{"compound": "SiC7", "space_group": "P-43m, no. 215", "method": "PET-OMAD-S (machine-learned potential)", "volume [Å³/atom]": 7}
{"compound": "Cs2AgScCl6", "space_group": "P4/mmm, no. 123", "method": "GGA-PBEsol", "volume [Å³/atom]": 28}
{"compound": "rock-salt InN", "method": "DFT-LDA", "volume [Å³/atom]": 12, "experimental value": "InN (P63mc): volume = 15.39 Å³/atom (diffraction)"}
{"compound": "MoFeNi2", "space_group": "Pmmm, no. 47", "method": "GGA-PBEsol", "volume [Å³/atom]": 12}
{"compound": "rock-salt YSb", "space_group": "Fm-3m, no. 225", "method": "GGA-PBE", "volume [Å³/atom]": 30, "experimental value": "volume = 29.28 Å³/atom (diffraction)"}
{"compound": "inverse spinel Mg2TiO4", "space_group": "Imma, no. 74", "method": "MACE-MPA-0 (machine-learned potential)", "volume [Å³/atom]": 11}
{"compound": "spinel CdY2Se4", "space_group": "Fd-3m, no. 227", "method": "r2SCAN meta-GGA", "volume [Å³/atom]": 29}
{"compound": "NbMo2TaS8", "space_group": "P-6m2", "method": "DFT-LDA", "volume [Å³/atom]": 17}
{"compound": "CdHgZnS3", "space_group": "P3m1", "system": "+2% biaxial strain in the (0001) plane", "method": "PBE+D3(BJ)", "volume [Å³/atom]": 24}
{"compound": "LaZn3Si2", "space_group": "P6/mmm, no. 191", "system": "initially P63/m", "method": "r2SCAN meta-GGA", "volume [Å³/atom]": 18}
{"compound": "corundum V2O3", "space_group": "R-3c", "system": "+2.4% uniaxial strain along [0001]", "method": "MACE-MPA-0 (machine-learned potential)", "remark": "doubtful: it relaxed to a cell whose proportions differ from the given one's by over 8%", "volume [Å³/atom]": 11, "experimental value": "unstrained V2O3 (R-3c): volume = 9.86 Å³/atom (diffraction)"}
{"compound": "wurtzite BeO", "space_group": "P63mc", "system": "+0.5% biaxial strain in the (0001) plane", "method": "DFT-LDA", "volume [Å³/atom]": 7, "experimental value": "unstrained BeO (P63mc): volume = 6.90 Å³/atom (diffraction)"}
{"compound": "R8 Si", "space_group": "R-3, no. 148", "system": "uniaxial strain ∥ [0001]: -0.5%", "method": "SCC-DFTB (tight binding)", "volume [Å³/atom]": 18, "experimental value": "unstrained Si (Fd-3m): volume = 20.02 Å³/atom (300 K, diffraction)"}
{"compound": "Y2InGaO6", "space_group": "P-6m2, no. 187", "method": "PET-OMAD-S+D3(BJ) (machine-learned potential)", "volume [Å³/atom]": 13}
{"compound": "BaAl4", "space_group": "I4/mmm, no. 139", "method": "PET-OMat-S (machine-learned potential)", "volume [Å³/atom]": 24}
{"compound": "CuCoPtNi", "space_group": "Pmmm, no. 47", "system": "biaxially strained by -0.75% in the (100) plane", "method": "DFT-LDA", "volume [Å³/atom]": 11}
{"compound": "hcp Sn", "method": "r²SCAN+D3(BJ)", "volume [Å³/atom]": 26, "experimental value": "Sn (I41/amd): volume = 27.06 Å³/atom (298 K, diffraction)"}
{"compound": "fluorite-type SnO2", "method": "DFT-LDA", "volume [Å³/atom]": 11, "experimental value": "SnO2 (P42/mnm): volume = 11.92 Å³/atom (diffraction)"}
{"compound": "ZnGeCSe", "space_group": "I212121, no. 24", "method": "PET-OMat-S+D3(BJ) (machine-learned potential)", "volume [Å³/atom]": 17}
{"compound": "MoCrS4", "space_group": "P-6m2", "system": "-1.2% biaxial strain in the (0001) plane", "method": "PBE+D3(BJ)", "volume [Å³/atom]": 16}
{"compound": "In2NP", "space_group": "Pmc21", "method": "r²SCAN+rVV10", "volume [Å³/atom]": 20}
{"compound": "ordered AlAs0.5Sb0.5", "space_group": "P3m1, no. 156", "method": "r2SCAN meta-GGA", "volume [Å³/atom]": 26}
{"compound": "Ba2PbHf3O9", "space_group": "P4/mmm", "system": "-1.5% biaxial strain in the (110) plane", "method": "GGA-PBE", "volume [Å³/atom]": 14}
{"compound": "Ti2ZrMoC4", "space_group": "C2/m, no. 12", "method": "GGA-PBEsol", "volume [Å³/atom]": 11}